Calculated properties

ordered CrSb₀.₂₅P₁.₇₅ (P1) (at 20 gigapascals) was studied in MACE-MPA-0 (machine-learned potential), where its volume equals 12 Å³/atom.

Within DFT-r2SCAN, Li₂MnSe₄Sn (I-4) (+1.5% isotropic strain within the (110) plane) is found to have a volume of 26 Å³/atom.

Measurements on BaO3Ru (R-3m) find a volume of 13.78 Å³/atom (diffraction). Within SevenNet-l3i5 (machine-learned potential), 9R-BaO₃Ru (R-3m) is found to have a volume of 14 Å³/atom.

Within DFT-HSE06, Br₂ClTl₃ (P-3m1) is found to have a volume of 37 Å³/atom.

Co₄Fe₅Pt (P4/mmm) was studied in DFT-PBEsol, where its volume equals 11 Å³/atom.

AgPd₂Sb (P4/mmm) was studied in DFT-PBEsol, where its volume equals 17 Å³/atom.

As measured, GaLiSe2 (Pna21) has a volume of 22.98 Å³/atom (diffraction). GaLiSe₂ (Pccm) was studied in rev-vdW-DF2, where its volume equals 24 Å³/atom.

Within SCAN+rVV10, AlSe (Fm-3m) is found to have a volume of 20 Å³/atom.

As measured, HKO (P21/c) has a volume of 14.04 Å³/atom (diffraction). Within DFT-r2SCAN, HKO (R3m) is found to have a volume of 15 Å³/atom.

As measured, Nd2S2Te (P-3m1) has a volume of 28.33 Å³/atom (diffraction). Within DFT-PBEsol, Nd2S2Te (I4/mmm) is found to have a volume of 26 Å³/atom.

Within DFT-PBEsol, AlBa₂GaH₂Sn₂ (P3m1) is found to have a volume of 23 Å³/atom.

TiNbO4 (I-4m2) was studied in DFT-r2SCAN, where its volume equals 12 Å³/atom.

ScSn₄Ta₂ (I4/mmm) was studied in r2SCAN+D3(BJ)-ATM, where its volume equals 21 Å³/atom.

B₃V₂Zr₂ (C2/m) (-1% isotropic strain within the (010) plane) was studied in DFT-PBEsol, where its volume equals 13 Å³/atom.

Within DFT-r2SCAN, Mg₄NiSc₅ (P4/mmm) is found to have a volume of 22 Å³/atom.

CaFe₂Si₂ (I4/mmm) (at 2 gigapascals) was studied in MACE-MPA-0 (machine-learned potential), where its volume equals 15 Å³/atom.

AgIO₂Sr₂ (R-3m) was studied in vdW-DF, where its volume equals 27 Å³/atom.

Within HISS, Al₃InLa₄Zn₄ (Pm) (-2.25% axial strain in the [100] direction) is found to have a volume of 24 Å³/atom.

As measured, F4Si (I-43m) has a volume of 15.83 Å³/atom (diffraction). Within vdW-DF-C09, F₄Si (C2/c) is found to have a volume of 12 Å³/atom.

Ti₂V₆Zr (C2/m) (at 5 gigapascals) was studied in DFT-PBEsol, where its volume equals 14 Å³/atom.

Within PET-MAD-S 1.6 (machine-learned potential), ordered Mo₀.₅W₀.₅Pt₂ (C2/m) (-1.6% isotropic strain within the (100) plane) is found to have a volume of 15 Å³/atom.

AlC₂V₄Zn (P-6m2) (+3% axial strain in the [1-100] direction) was studied in CHGNet 0.3.0 (machine-learned potential), where its volume equals 12 Å³/atom.

N₅RuZr₅ (C2/m) was studied in DFT-r2SCAN, where its volume equals 13 Å³/atom.

Sc4CSeS2 (F222) was studied in DFT-r2SCAN, where its volume equals 17 Å³/atom.

Fe₂Ni₅Pd₂ (C2/m) was studied in SevenNet-l3i5 (machine-learned potential), where its volume equals 12 Å³/atom.

AuCs₂F₆Rh (Fm-3m) was studied in DFT-r2SCAN, where its volume equals 18 Å³/atom.

Zr2PbP (P63/mmc) (-1% biaxial strain in the (10-10) plane) was studied in DFT-r2SCAN, where its volume equals 22 Å³/atom.

Within DFT-PBEsol, Co₇Ge₄Pd (P-3m1) is found to have a volume of 12 Å³/atom.

Within DFT-HSE06, Cu₂I₆LaNa (R-3) is found to have a volume of 40 Å³/atom.

Ni₄PdTi (F-43m) (+1.2% axial strain in the [001] direction) was studied in PET-OMat-S (machine-learned potential), where its volume equals 12 Å³/atom.

Within DFT-PBEsol, MoV₁₁ (Immm) (-0.75% axial strain in the [010] direction) is found to have a volume of 13 Å³/atom.

In experiments on Cl2Sn (Pnma), the volume is 26.49 Å³/atom (diffraction). cotunnite-type Cl₂Sn was studied in DFT (LDA), where its volume equals 24 Å³/atom.